With PBE, we obtain for cubic Co3S4 (Fd-3m) (under biaxial strain of +1.5% in the (110) plane, other dimensions fixed) a DOS within ~0.4 eV of E_F of 0.704 states/eV per atom and an avg. in-plane stress (+ = tension) of 4.223 GPa.
With AM05, we obtain for C14 Laves phase TiFe2 (under biaxial strain of -4.5% in the (0001) plane) a DOS within ~0.4 eV of E_F of 1.216 states/eV per atom, a spin polarization around the Fermi energy of 1.85 % and a maximum site-projected spin moment of 0.762 μ_B. When TiFe2 (P63/mmc) is measured, the ordered moment is 1.4 μB (for Fe, the largest, on the 6h site, at 4 K).
With PBE, we obtain for Co2Ni2CuPd (P3m1) (-2% uniaxial strain along [0001]) a DOS within ~0.4 eV of E_F of 1.170 states/eV per atom, a spin polarization around the Fermi energy of -67.64 %, a maximum site-projected spin moment of 1.828 μ_B, a strain energy E_s of 4.274 meV/atom and a σ_uniaxial (tensile > 0) of -5.510 GPa.
Calculations on rhombohedral Co3NiSi8 (R-3m) (under uniaxial strain of -1% in the [1-100] direction) with LDA yield a DOS within ~0.4 eV of E_F of 0.258 states/eV per atom, a strain energy E_s of 0.830 meV/atom and a σ_uniaxial (tensile > 0) of -2.205 GPa.
With PBEsol, we obtain for monoclinic Nb2O2F3 (C2/c) (under biaxial strain of +2% in the (001) plane) (remark: doubtful) a DOS within ~0.4 eV of E_F of 0.400 states/eV per atom.
With PW91, we obtain for orthorhombic Hf2Ni3Si4 (Cmce) (under biaxial strain of +2% in the (001) plane) a DOS within ~0.4 eV of E_F of 0.423 states/eV per atom.
With PBE, we obtain for monoclinic Hf2Zr5N7 (C2/m) (under biaxial strain of +1.2% in the (010) plane) a DOS within ~0.4 eV of E_F of 0.325 states/eV per atom, a strain energy E_s of 5.201 meV/atom and an avg. in-plane stress (+ = tension) of 5.550 GPa.
With LAK, we obtain for hexagonal Ta2Al3C4 (P63/mmc) a DOS within ~0.4 eV of E_F of 0.120 states/eV per atom.
Calculations on monoclinic Ti3O5 (C2/m) with PBEsol (remark: doubtful) yield a DOS within ~0.4 eV of E_F of 0.373 states/eV per atom.
With PBEsol, we obtain for monoclinic Nb3WPd4Si4 (Pm) a DOS within ~0.4 eV of E_F of 0.531 states/eV per atom.
Calculations on orthorhombic BaCuF4 (Cmc21) (under uniaxial strain of -2% in the [100] direction) with r2SCAN yield a DOS within ~0.4 eV of E_F of 0.342 states/eV per atom.
Calculations on monoclinic MoCr3O8 (P2/m) with revPBE yield a DOS within ~0.4 eV of E_F of 0.331 states/eV per atom, a spin polarization around the Fermi energy of 64.55 % and a maximum site-projected spin moment of 2.107 μ_B.
With PBEsol, we obtain for KCo2Al9 (P6/mmm) a DOS within ~0.4 eV of E_F of 0.287 states/eV per atom.
Calculations on Cr3O (P-31c) (+2.4% uniaxial strain along [0001]) with PBE yield a DOS within ~0.4 eV of E_F of 1.157 states/eV per atom.
With GFN1-xTB (tight binding), we obtain for SnSi7C5Ge3 (Pm) a DOS within ~0.4 eV of E_F of 0.232 states/eV per atom.
With r2SCAN, we obtain for monoclinic Ti3CN2 (C2/m) a DOS within ~0.4 eV of E_F of 0.337 states/eV per atom.